{"formula": "melilite-type Sr2MgSi2O7", "case": "using the r²SCAN-relaxed structure", "xc": "CAM-B3LYP", "theoretical band gap [eV]": 9.50, "experiment": "optical gap 7.29 eV (powder, 10 K, host exciton peak in synchrotron VUV excitation spectrum)"}
{"formula": "orthorhombic Ca2Ge", "sg": "Pnma", "xc": "DFT-HSE06", "lattice constant a [Å]": 7.706, "lattice constant b [Å]": 4.841, "lattice constant c [Å]": 9.070, "experiment": "a = 7.734, b = 4.834, c = 9.069 Å (diffraction, on the paper's own axes)"}